Simulation summary

| formula | space group | system | theory | remark | result | expt. |
|---|---|---|---|---|---|---|
| hcp Ru | P63/mmc, No. 194 | - | WC | - | mean atomic volume 13.5 A^3/atom | volume 13.57 Å³/atom (diffraction) |
| Mg7S2Se2Te3 | R3m, No. 160 | under biaxial strain of -0.75% in the (11-20) plane | r2SCAN | - | ΔE vs. the undeformed cell 0.797 meV atom⁻¹; average in-plane stress (σ_xx + σ_yy)/2 (tensile > 0) -0.590 GPa | - |
| MgBe3Se4 | P-43m | - | PBEsol | - | lowest optical phonon frequency at Γ (imaginary shown as negative) 105.2 cm⁻¹; relative permittivity ε_r (electronic contribution, averaged over directions) 5.793; n_avg (long-wavelength limit, mean over directions) 2.407; Δn (n_e − n_o) 0.000 | - |
| MoAl5 | R32, No. 155 | - | PBEsol | without LO-TO splitting | highest Γ-point phonon frequency 405 cm⁻¹ | - |
| CoRhAl | P3m1 | - | HSE06 | - | calculated bandgap 0.00 eV | - |
| HgGa4As4Se | R3m, No. 160 | +1.2% strain applied along the [1-100] axis | r2SCAN | - | mean atomic volume 24.0 A^3/atom | - |
| Sn2NbVO8F2 | Cm, No. 8 | - | r2SCAN | doubtful | electron effective mass m* 3.88 m_e | - |
| Co3Pd2Si5 | P4/mmm | - | r²SCAN+rVV10 | - | ΔH_f -0.25 eV/atom | - |
| Co3RuNi4Si4 | P-1, No. 2 | - | r2SCAN | - | maximum distance from Si to its first-shell neighbors 2.842 Å | - |
| Sc2MoO6 | I-42m | - | mTASK | - | calculated direct gap E_g,dir 4.587 eV | - |
| Ca2SiTe4 | P21/m, No. 11 | - | MACE-MPA-0+D3(BJ) (machine-learned potential) | - | mean atomic volume 30.5 A^3/atom | - |
| Cu4Ge2TeSSe4 | Cm | -3% biaxial strain in the (010) plane | r2SCAN | - | mean atomic volume 21.1 A^3/atom | - |
| YIrAgAl5 | C2/m, No. 12 | - | r2SCAN | - | electronic density of states near the Fermi level (within about 0.4 eV) 0.311 states/eV per atom | - |
| C2H2N2S2 | Pbca, No. 61 | - | rVV10 | - | mean atomic volume 14.0 A^3/atom | volume 14.53 Å³/atom (296 K, diffraction) |
| BaAg2SnSe3Te | P1, No. 1 | under biaxial strain of -2% in the (001) plane | r2SCAN | - | optical absorption threshold at 10 per micron 2.058 eV; 589 nm reflectivity 29.56 %; 589 nm refractive index 3.297; imaginary part of the refractive index at 589 nm 0.507; 193 nm refractive index 1.701; imaginary part of the refractive index at 193 nm 1.973 | - |
| YNi2Ge2 | I4/mmm, No. 139 | - | r2SCAN | - | electronic density of states near the Fermi level (within about 0.2 eV) 0.632 states/eV per atom | - |
| Mo2SSe2Te | P3m1 | +3% biaxial strain in the (0001) plane | HSE03 | - | calculated direct gap E_g,dir 0.545 eV | - |
| Sr5Pt4 | C2/m, No. 12 | - | r2SCAN | doubtful: the result may have an error that comes from the set-up or the analysis | average distance from the Sr site to its first coordination shell 3.204 Å | - |
| SiNiGe | Pnma, No. 62 | - | LAK | doubtful: it includes the strain energy of another functional's geometry | ΔH_f 0.10 eV/atom | - |
| PdSn4 | Ccce, No. 68 | +1% strain applied along the [100] axis | PBEsol+DMFT | - | maximum dynamically screened moment of a d shell in the paramagnetic state 0.009 μB; maximum short-time (τ = 0) d-shell moment 0.725 μB; quasiparticle mass renormalisation 1.004 | - |
| PdNiIn2Bi | P3m1, No. 156 | under biaxial strain of +1.5% in the (10-10) plane | PBEsol | - | mean atomic volume 20.4 A^3/atom | - |
| Mg4Pd3In | P4/mmm | -2.4% uniaxial strain along [001] | PBEsol | - | mean atomic volume 16.8 A^3/atom | - |
| ScInGaAlSe6 | R3 | - | SevenNet-0+D3(BJ) (machine-learned potential) | - | mean atomic volume 22.9 A^3/atom | - |
| RuNi2Cu3 | Pm, No. 6 | +2% (010) biaxial strain, out-of-plane dimension fixed | HSE06 | - | calculated bandgap 0.00 eV | - |
| MgYCu2 | P63/mmc, No. 194 | at p = 5 GPa | HSE06 | - | calculated bandgap 0.00 eV | - |
| Ti5NbC3 | P31m | - | PET-OMAD-S (machine-learned potential) | - | lowest optical phonon frequency at Γ (imaginary shown as negative) 214.7 cm⁻¹ | - |
| ordered Mg0.5Zn0.5Se | R3m, No. 160 | - | r2SCAN | without LO-TO splitting | highest Γ-point phonon frequency 329 cm⁻¹ | - |
| Rh4Cu2In2BC | I4/mmm | +4.5% shear strain between [110] and [001] | r²SCAN+SOC | - | electronic density of states near the Fermi level (within about 0.2 eV) 0.308 states/eV per atom; ΔE vs. the undeformed cell 2.351 meV atom⁻¹; tangential stress 1.341 GPa | - |
| UCo5Si3 | P4/mmm, No. 123 | - | PET-OMat-S (machine-learned potential) | - | ΔH_f -0.44 eV/atom | - |
| Hf2InC MAX phase | P63/mmc, No. 194 | -3% strain applied along the [1-100] axis | r2SCAN | - | mean transverse normal strain 0.619 % | - |
| ordered W0.5Mo0.5Co3 | P-6m2, No. 187 | - | WC | - | electronic density of states near the Fermi level (within about 0.2 eV) 0.775 states/eV per atom; spin polarisation in the vicinity of the Fermi level -2.33 %; largest atomic spin magnetic moment 0.367 μB | - |
| Tl3AsS3 | R3m, No. 160 | under biaxial strain of -1.6% in the (0001) plane | PBEsol | - | ΔE vs. the undeformed cell 1.580 meV atom⁻¹; average in-plane stress (σ_xx + σ_yy)/2 (tensile > 0) -0.608 GPa | - |